## ordered InP₀.₅As₀.₅ in R3m
DFT-PBE results
lattice constant a: 4.294 Å
lattice constant c: 21.05 Å
density: 4.973 g/cm³
mean distance to the nearest neighbour: 2.608 Å
shortest distance from In to its first shell of neighbours: 2.584 Å
longest distance from In to its first shell of neighbours: 2.675 Å

## Ti₅S₈ in C2/m, (001) biaxial strain, ε_∥ = +2.4%, ε_⊥ = 0
DFT-r2SCAN results
mean distance to the nearest neighbour: 2.430 Å
shortest distance from S to its first shell of neighbours: 2.390 Å
longest distance from S to its first shell of neighbours: 2.540 Å

## AlGa₃NSb₃ in P3m1
SevenNet-l3i5 (machine-learned potential) results
remark: without LO-TO splitting
top optical phonon: 530 cm-1

## TiZr₂Se₆ in P3̄m1
DFT (LDA) results
energy of formation: -1.04 eV/atom

## ReWSe₃Te in Imm2
DFT-PBE results
largest spin moment on one atom: 0.534 μB

## NaZn2In2 in I4/mmm
DFT (LDA) results
density: 6.115 g/cm³
mean distance to the nearest neighbour: 2.795 Å
lattice constant a: 4.030 Å
lattice constant c: 12.82 Å
mean distance from the In site to its 5 nearest neighbours: 2.723 Å

## ZnSiO₃ in Imm2, biaxially strained by +1.2% in the (100) plane
DFT-PBEsol results
computed band gap: 2.24 eV

## In2NP in P-4m2
DFT-PBE results
shear modulus (Hill average): 35.44 GPa
Young's modulus (Hill average): 92.98 GPa
elastic constant C11: 140.2 GPa
elastic constant C12: 47.60 GPa
elastic constant C13: 67.45 GPa
elastic constant C33: 99.54 GPa

## In₄PAs₂Sb in R3m
DFT-PBEsol results
energy of formation: -0.14 eV/atom

## SnTiSr₂O₆ in P4/mmm
DFT-PBE results
lowest optical phonon at the zone centre (negative if imaginary): -229.5 cm⁻¹
mean electronic relative permittivity: 5.005
long-wavelength refractive index (mean over directions): 2.237
birefringence (extraordinary less ordinary index): 0.046

## SnSi₇C₄Ge₄ in P3m1
DFT-PBEsol results
density of states within about 0.4 eV of the Fermi level: 0.280 states/eV per atom

## Al₂CuCo in P6̄m2
DFT-PBE results
resistivity times mean free path, ρλ (mean over directions): 11.20 10⁻¹⁶ Ω m²
resistivity times mean free path, ρλ (in the basal plane): 12.62 10⁻¹⁶ Ω m²
resistivity times mean free path, ρλ (along c): 9.135 10⁻¹⁶ Ω m²

## VSi₂C₂Sn in P3m1
DFT-PBE results
density of states within about 0.2 eV of the Fermi level: 0.453 states/eV per atom
largest spin moment on one atom: 1.196 μB

## NaCl-type TbN, -0.8% [111] uniaxial strain
DFT-PBEsol results
net moment: 3.04 μB/atom
observed: unstrained TbN (Fm-3m): saturation moment per atom = 4.25 μB (low-temperature saturation moment)

## Sn₂LaNaO₆ in I4̄2m
WC results
volume: 13.2 Å³/atom

## Al₂YLaO₆ in P3̄m1
MACE-MPA-0 (machine-learned potential) results
elastic constant C44: 114.7 GPa
Poisson's ratio (Hill average): 0.389

## InSb in Pmmn, biaxially strained by -0.5% in the (100) plane
DFT-PBE results
density of states within about 0.2 eV of the Fermi level: 0.617 states/eV per atom
mean Fermi velocity: 7.896 10⁵ m/s
energy relative to the unstrained cell: 0.260 meV/atom
mean in-plane stress, positive in tension: -0.280 GPa

## Zr2S3Te in P3m1
optB88-vdW results
remark: doubtful: it includes the strain energy of another functional's geometry
energy of formation: -1.45 eV/atom

## B20 RuSi
GW (G0W0 from PBE) results
remark: doubtful: the step to a band edge, which was taken from another method's bands, may not hold here
computed band gap: 0.35 eV
observed: band gap = 0.26 eV (electrical transport)

## loellingite FeAs₂
GW (G0W0 from PBE) results
computed band gap: 0.45 eV
observed: band gap = 0.2 eV (marcasite)

## TiVO4 in Pc, +3% biaxial strain in the (010) plane, other dimensions held
DFT-PBEsol results
remark: doubtful: the average over energy may be far from the value at the Fermi level itself, and can even change the other way
spin polarisation near the Fermi level: 84.57 %

## PbSiGe2 in Pmm2, on the lattice of SnSiGe2
DFT-PBEsol results
mean distance to the nearest neighbour: 2.475 Å
mean distance from the Pb site to its 4 nearest neighbours: 2.617 Å

## Sc2Ni3C6 in Cmmm
DFT-PBE results
lattice constant a: 7.049 Å
lattice constant b: 7.798 Å
lattice constant c: 3.498 Å

## MnTiSr₂O₆ in P4/mmm, sheared by +1.5% between the [110] and [001] axes
DFT (LDA) results
remark: not the ground state
largest spin moment on one atom: 2.500 μB
energy relative to the unstrained cell: 0.944 meV/atom
shear stress: 1.839 GPa

## WS2, sheet, +3% uniaxial strain along a shortest lattice vector
WC results
computed smallest direct gap: 1.740 eV

## Ti₂WVO₈ in Pmmm, fixed HfWTi₂O₈ cell
DFT-PBEsol results
remark: doubtful: differences from other cells or methods may come from unequal k-meshes, smearings or other settings
largest spin moment on one atom: 1.085 μB

## Pb3CdTe4 in R-3m
WC results
hole mass (harmonic mean over directions): 0.236 m_e

## PbO, nanosheet, uniaxial ΔL/L_0 = +3% along the in-plane direction orthogonal to a shortest lattice vector
DFT-PBE results
electron affinity: 2.04 eV

## MoHfN₂ in P4/mmm, fixed HfZrN₂ cell
SevenNet-0 (machine-learned potential) results
remark: without LO-TO splitting
top optical phonon: 364 cm-1

## HfSiP2I2 in Pm, at 0.5 GPa
rev-vdW-DF2 results
density of states within about 0.2 eV of the Fermi level: 0.282 states/eV per atom

## antifluorite Na₂O
GW (G0W0 from LDA) results
computed band gap: 3.86 eV

## V₃HfSi₄ in Pmm2, biaxially strained by -2% in the (100) plane
DFT-PBE results
density of states within about 0.2 eV of the Fermi level: 0.623 states/eV per atom
energy relative to the unstrained cell: 3.550 meV/atom
mean in-plane stress, positive in tension: -1.959 GPa